Calculated properties

B4TiY (Pmmm) was studied in DFT-LDA, where its electronic DOS in a window of about ±0.4 eV centered on the Fermi energy equals 0.244 states/eV per atom and its enthalpy of mixing ΔH_mix from the P6/mmm end members YB2 and TiB2 equals 96.77 meV/atom.
Within r2SCAN+SOC, Ta2VC3 (P4/nmm) (on the lattice of Ta2NbC3) is found to have an electronic DOS in a window of about ±0.4 eV centered on the Fermi energy of 0.442 states/eV per atom.
Mn3ZnC (Pm-3m) was studied in mBEEF, where its electronic DOS in a window of about ±0.4 eV centered on the Fermi energy equals 0.392 states/eV per atom, its near-E_F spin polarization equals -15.28 % and its largest atomic spin magnetic moment equals 3.469 Bohr magnetons. Measurements on it find an ordered moment of 1.3 μB (powder, for Mn, 295 K, neutron diffraction).
Si2Ta (Fddd) was studied in HSE06 hybrid DFT, where its electronic DOS in a window of about ±0.4 eV centered on the Fermi energy equals 0.195 states/eV per atom and its largest normal-mode wavenumber at the simulation cell's Brillouin-zone center equals 449.5 cm^-1.
CdPd3 (R-3m) was studied in revTPSS, where its electronic DOS in a window of about ±0.4 eV centered on the Fermi energy equals 0.865 states/eV per atom.
CoCrMn2Ta2 (C2/m) was studied in r2SCAN meta-GGA, where its electronic DOS in a window of about ±0.4 eV centered on the Fermi energy equals 1.155 states/eV per atom, its G_H equals 106.2 GPa, its polycrystalline Young's modulus (Hill) equals 281.5 GPa, its ν_VRH equals 0.326, its longitudinal sound speed in the polycrystalline material equals 5.732 km/s and its polycrystalline shear wave velocity equals 2.914 km/s.
As4Ge3Sc2SiZr2 (Fmm2) was studied in DFT (PBEsol), where its electronic DOS in a window of about ±0.4 eV centered on the Fermi energy equals 0.512 states/eV per atom, its largest normal-mode wavenumber at the simulation cell's Brillouin-zone center equals 278.0 cm^-1 and its enthalpy of mixing ΔH_mix from the P4mm end members ScZrGe2As2 and ScZrSi2As2 equals 2.807 meV/atom.
Within DFT (PBEsol), full-Heusler Ru2SnZr is found to have an electronic DOS in a window of about ±0.4 eV centered on the Fermi energy of 0.223 states/eV per atom.